Computed values

crystal; space group; system; experimental value; theory; remark; result
monoclinic Mn4SrBa3F16; Cm, No. 8; -; -; PBE+U; -; net spin moment 0.00 Bohr magnetons per atom
LiGaO2; I41/amd; -; -; PBEsol; -; m_e* 0.34 m_0
Ti4CoAl7; Imm2; -; -; SCAN; -; electronic density of states near the Fermi level (within about 0.4 eV) 0.575 states/eV per atom
sinoite (Si2N2O); -; ε_biax = +1.2% in the (010) plane; -; PBEsol; -; m_e* 0.45 m_0
hexagonal TaGeC2; P6_3mc, No. 186; same cell size and shape as TaSiC2; -; LDA; -; "mean nearest-neighbour distance 1.960 angstrom; Ge-site bond length averaged over the 4 nearest neighbours 1.939 angstrom"
trigonal CuPtCo; P3m1, No. 156; -; -; MACE-MPA-0 (machine-learned potential); -; "Hill shear modulus 73.45 GPa; Hill-averaged Young's modulus 194.5 GPa; single-crystal elastic constant C11 319.2 GPa; single-crystal elastic constant C12 137.9 GPa; single-crystal elastic constant C13 109.8 GPa; single-crystal elastic constant C33 305.7 GPa"
tetragonal CrHf3C2N2; P4mm, No. 99; -; -; PBE; -; net spin moment 0.35 Bohr magnetons per atom
B-Nb2O5; -; -; Nb2O5 (phase not stated): electron mass = 3 m_e (density-of-states); GLLB-SC; -; m_e* 1.57 m_0
triclinic ZrHf3O8; P1, No. 1; -; -; SCAN; -; hole effective mass (harmonic mean over directions) 1.883 m_0
cubic CuLiS; F-43m, No. 216; P = 12 GPa; -; PBEsol+U; without LO-TO splitting; top zone-centre optical mode 456 cm-1
rhombohedral AlInO3; R32, No. 155; same cell size and shape as InGaO3; -; PBEsol; -; "mean nearest-neighbour distance 2.013 angstrom; Al-site bond length averaged over the 6 nearest neighbours 1.993 angstrom"
hexagonal Co3Cu3Ni2; P-6m2, No. 187; -; -; EAM (force field); without LO-TO splitting; top zone-centre optical mode 299 cm-1
VTi2S4Se2; -; 2D sheet; -; LDA; doubtful; electron work function 5.81 eV
monoclinic Al4GeO8; C2/m, No. 12; -; -; r2SCAN; -; ΔE_f -3.02 eV per atom
rhombohedral Hg5Se2Te3; R3m, No. 160; ε_biax = +2% in the (001) plane; -; PBE; -; calculated E_gap 0.00 eV
rock salt VC; Fm-3m, No. 225; -; -; PBEsol; -; compression modulus 329 GPa
monoclinic WO3; P2_1/c, No. 14; -; a = 7.297, b = 7.528, c = 7.68 Å (monoclinic, powder, P21/n setting, XRD Rietveld refinement, on the paper's own axes), density = 7.16 g/cm³ (specific gravity); r2SCAN; -; "a-axis lattice constant 7.556 angstrom; b-axis length 7.388 angstrom; c-axis lattice parameter 7.741 angstrom; crystal density 7.128 g/cm^3; mean nearest-neighbour distance 1.802 angstrom; lattice parameter β (conventional cell) 91.13 °"
MgNi3O4; R-3m; -2.4% biaxial strain in the (11-20) plane; -; PBEsol; -; "largest atomic spin magnetic moment 1.232 Bohr magnetons; energy relative to the unstrained structure 11.58 meV atom⁻¹; average of the two in-plane principal stresses (tension taken as positive) -8.765 GPa"
TiNbSi4; Amm2; -; -; PBEsol; -; electronic density of states near the Fermi level (within about 0.2 eV) 0.414 states/eV per atom
orthorhombic Ti3HfO8; C222, No. 21; under uniaxial strain of +1.5% in the [100] direction; -; GFN1-xTB (tight binding); doubtful; hole effective mass (harmonic mean over directions) 3.749 m_0
ScAlNb2O8; Cm; -; -; PBE; -; V/N 13.0 Å3/atom
tetragonal TiCdO2S; P4/mmm, No. 123; -; -; SevenNet-0 (machine-learned potential); -; "single-crystal elastic constant C44 41.34 GPa; Poisson's ratio (Voigt–Reuss–Hill average) 0.283; longitudinal wave speed c_L in a polycrystal 6.960 km/s; S-wave velocity of the polycrystalline material 3.827 km/s; Debye temperature from elastic wave velocities 517.8 K"
low quartz (SiO2); -; -; -; BKS (force field); -; energy relative to the I-4m2 phase -289.5 meV atom⁻¹
hexagonal ReWS2Se2; P-6m2, No. 187; ε_biax = +2.25% in the (0001) plane; -; r²SCAN+D3(BJ); -; "a-axis lattice constant 3.260 angstrom; c-axis lattice parameter 12.57 angstrom; crystal density 8.495 g/cm^3; mean nearest-neighbour distance 2.469 angstrom; shortest bond length from W to its first coordination sphere 2.427 angstrom; first-shell W bond distance (max.) 2.427 angstrom"
PdIn4; Ccce; -; -; LDA; -; electronic density of states near the Fermi level (within about 0.2 eV) 0.514 states/eV per atom
hexagonal Hg2AsF; P-6m2, No. 187; ε_biax = -0.75% in the (0001) plane; -; PBE; doubtful; energy relative to the unstrained structure 0.922 meV atom⁻¹
monoclinic Al8GaInAs10; Cm, No. 8; -; -; PBE; -; hole effective mass (harmonic mean over directions) 0.212 m_0
Li2TaSbO6; P4/m; -; -; PET-OMAD-S (machine-learned potential); -; lowest optical phonon frequency at Γ (imaginary shown as negative) -179.0 cm-1
hexagonal TiIn2CrO6; P-6m2, No. 187; -; -; LDA; -; "electronic density of states near the Fermi level (within about 0.2 eV) 0.320 states/eV per atom; spin polarization around the Fermi energy 26.14 %; largest atomic spin magnetic moment 2.659 Bohr magnetons"
orthorhombic ZrGeO4; Cmmm, No. 65; under uniaxial strain of +3% in the [100] direction, other dimensions fixed; -; rigid-ion Morse (force field); -; "energy relative to the unstrained structure 14.45 meV atom⁻¹; stress along the uniaxial loading direction (positive for tension) 13.29 GPa"
Pb2TiZrO6; Amm2; -; -; PBEsol; -; "crystal density 8.033 g/cm^3; mean nearest-neighbour distance 2.034 angstrom; a-axis lattice constant 4.012 angstrom; b-axis length 7.996 angstrom; c-axis lattice parameter 8.372 angstrom; Zr-site bond length averaged over the 6 nearest neighbours 2.090 angstrom"
cubic NiCoFe2; Fm-3m, No. 225; P = 6 GPa; -; PBEsol; -; "a-axis lattice constant 5.557 angstrom; crystal density 8.877 g/cm^3; mean nearest-neighbour distance 2.406 angstrom"